Computed values

According to DFT (PBEsol), Ga2O5Si [Pnma] has an electron effective mass of 0.34 m_e.

According to PET-OMat-S (machine-learned potential), As2Mo [Cmc21] (ε_biax = +1% in the (001) plane) has a volume of 17.5 Å³/atom. When unstrained As2Mo (C2) is measured, the volume is 16.77 Å³/atom (diffraction).

According to r2SCAN meta-GGA, PuGe3 [Pm-3m] (remark: not the ground state) has a density of states within about 0.4 eV of the Fermi level of 0.702 states/eV per atom and a largest spin moment on one atom of 4.997 μB.

At the PET-OMAD-S (machine-learned potential) level, As3Na4PTl4 [P1] shows a shear modulus (Hill average) of 9.87 GPa, a Young's modulus (Hill average) of 26.20 GPa, a Poisson's ratio (Hill average) of 0.328, a longitudinal speed of sound in a polycrystal of 2.565 km/s, a transverse speed of sound in a polycrystal of 1.299 km/s and an elastic Debye temperature of 143.5 K.

At the PBEsol0 level, AgF6Ru [R-3] shows a magnetic moment of 0.38 μB/atom.

According to DFT (PBEsol), As6In7P [R3m] has a formation energy of -0.19 eV/atom.

According to WC, KNp2Te6 [Immm] (ε_biax = +3% in the (001) plane) (remark: doubtful: the k-mesh, or the interpolation on it, may be too coarse) has a largest spin moment on one atom of 3.391 μB.

At the Stillinger-Weber (force field) level, ordered Hg0.2Cd0.8S [I-4] shows a volume of 24.9 Å³/atom.

According to DFT-LDA, WRh [Amm2] has a density of states within about 0.4 eV of the Fermi level of 0.855 states/eV per atom.

According to DFT-LDA, C7H7ClN2O [P-1] (remark: doubtful) has a hole mass (harmonic mean over directions) of 4.393 m_e.

According to DFT (PBEsol), FeNi3V2 [P4/mmm] has a lowest optical phonon at the zone centre (negative if imaginary) of 116.5 cm⁻¹.

According to SOGGA, ClLa2O4Sm [P4/mmm] has a density of states within about 0.2 eV of the Fermi level of 0.760 states/eV per atom, a spin polarisation near the Fermi level of 100 % and a largest spin moment on one atom of 4.976 μB.

At the PET-OMAD-S (machine-learned potential) level, AlPd2Ta [P63/mmc] shows an elastic constant C44 of 62.43 GPa, a Poisson's ratio (Hill average) of 0.325, a longitudinal speed of sound in a polycrystal of 5.085 km/s, a transverse speed of sound in a polycrystal of 2.588 km/s and an elastic Debye temperature of 344.4 K.

According to DD-r2SCANH, AlAuMg2Te4 [I-42m] has a theoretical smallest direct gap of 2.270 eV.

At the DFT (PBEsol) level, Ag2Cu7 [P-31m] shows an elastic constant C33 of 250.4 GPa, an elastic constant C44 of 49.18 GPa, a Poisson's ratio (Hill average) of 0.356, a longitudinal speed of sound in a polycrystal of 4.734 km/s, a transverse speed of sound in a polycrystal of 2.236 km/s and an elastic Debye temperature of 321.6 K.

At the r2SCAN+rVV10+SOC level, Hf7N4Ta [P3m1] (ε_biax = -1.6% in the (0001) plane) shows a density of states within about 0.4 eV of the Fermi level of 0.523 states/eV per atom.